According to DFT-HSE06, FeWO4Cl (Pmmn) (moments aligned ↑↑↓↓) has a net magnetization of 0.0 μB per atom.

At the DFT-HSE06 level, La2Y2In2O (I4/mmm) shows a volume per atom of 27 Å3/atom.

When BeNa2F4 (P21/c) is measured, the volume is 12.51 Å³/atom (diffraction). According to DFT-PBEsol, BeNa2F4 (I-42m) has a volume per atom of 13 Å3/atom.

At the vdW-DF-cx level, FePt2Rh (I-4m2) shows a N(E) within ~0.2 eV of EF of 1.238 states/eV per atom, an average electron speed at the Fermi level of 2.681 10⁵ m/s, a spin polarization near EF of 4.41 % and a maximum local spin moment of 2.962 μ_B.

At the DFT-HSE06 level, Y2HgAl (P4/mmm) shows a N(E) within ~0.2 eV of EF of 0.331 states/eV per atom and an average electron speed at the Fermi level of 6.141 10⁵ m/s.

According to vdW-DF3-opt2, PbCd2SeTe2 (P3m1) (pressure: 2 GPa) has a computed minimum direct energy gap of 0.363 eV.

According to DFT-r2SCAN, PtCd3 (I4/mmm) has a N(E) within ~0.2 eV of EF of 0.280 states/eV per atom, an average electron speed at the Fermi level of 10.57 10⁵ m/s, a G_VRH of 31.13 GPa, a modulus of elasticity (Hill average) of 85.32 GPa, a second-order elastic constant C11 of 131.8 GPa and a second-order elastic constant C12 of 108.4 GPa.

According to mTASK, ZrSHCl (R3m) has a computed band gap of 3.2 eV.

According to DFT-r2SCAN, K2FeRuO6 (R3m) (-1% uniaxial strain along [0001]) has a computed band gap of 0.0 eV.

Experimentally, PuF3 (P-3c1) has a formation enthalpy of -375 kcal/mol (298 K). At the DFT-PBEsol level, PuF3 (P63/m) shows a ΔHf of -3.6 eV/atom.

At the SCAN level, WAlO4 (Cm) (remark: doubtful: it includes the strain energy of another functional's geometry) shows a ΔHf of -2.6 eV/atom.

At the DFT-PBEsol level, ferruccite (NaBF4) (Cmcm) (+1.2% uniaxial strain along [001]) shows a first-shell Na bond distance (max.) of 2.543 angstrom and a mean lateral strain ε_lat of -0.175 %.

According to rMS-RPBEl, Sc4Pd2AgIn (R-3m) has a N(E) within ~0.2 eV of EF of 0.627 states/eV per atom.

According to DFT-PBEsol, Pb2NiF6 (P-3m1) has a frequency of the lowest Γ-point optical mode (negative values denote imaginary frequencies) of -125.2 1/cm.

At the TASK level, LaSnO2Br (I4mm) shows a hole effective mass mh* harmonically averaged over directions of 1.555 mₑ.

At the DFT-PBEsol level, ScHfSb (P4/nmm) shows a bulk modulus B0 of 96 GPa.

According to DFT-r2SCAN, Cd3Hg3TeS3Se2 (Cm) has a mean distance d_avg of the 4 nearest atoms from the Hg site of 2.669 angstrom.

At the DFT-PBEsol level, TiCoFe4 (F-43m) shows a ΔHf of -0.1 eV/atom.

According to DFT-r2SCAN, NaUO3 (Pm-3m) has a CBM effective mass of 1.30 mₑ.

At the Hartree-Fock level, C16H28CuN2O2 (C2/c) (-0.75% (100) biaxial strain) shows a maximum local spin moment of 0.930 μ_B.

In the lab, unstrained MoTe2 (P63/mmc) shows a volume of 24.96 Å³/atom (diffraction). According to DFT (LDA), 2H-MoTe2 (P63/mmc) (+1.5% (11-20) biaxial strain) has a volume per atom of 25 Å3/atom.

At the DFT-PBEsol level, beta-SrGeP2O8 (-2.4% (001) biaxial strain) shows an onset of the high-absorption region (α ≥ 10/μm) of 5.821 eV, a reflectivity R(λ = 589 nm) of 8.136 %, a RI at 589 nm of 1.798, an extinction coefficient k at 589 nm of 0.000, a RI at 193 nm of 2.160 and an extinction coefficient k at 193 nm of 0.273.

At the rev-vdW-DF2 level, B2ClBr5 (Pm) shows a computed minimum direct energy gap of 3.875 eV.

According to DFT-HSE06, LuCu2GeP (I4mm) has a computed band gap of 0.0 eV.